DFT results

1. PbNbO3F [P21/c]: r²SCAN+rVV10 atomic volume 13.9 A^3/atom
2. Y$_{3}$CuO [Cmcm]: r2SCAN meta-GGA atomic volume 20.4 A^3/atom
3. Na2ZnGeO4 [Pc]: r2SCAN meta-GGA atomic volume 13.2 A^3/atom; vs experiment: volume = 13.26 Å³/atom (diffraction)
4. Ti$_{3}$Ru$_{6}$AlSi$_{2}$ [C2/m]: r2SCAN meta-GGA atomic volume 13.4 A^3/atom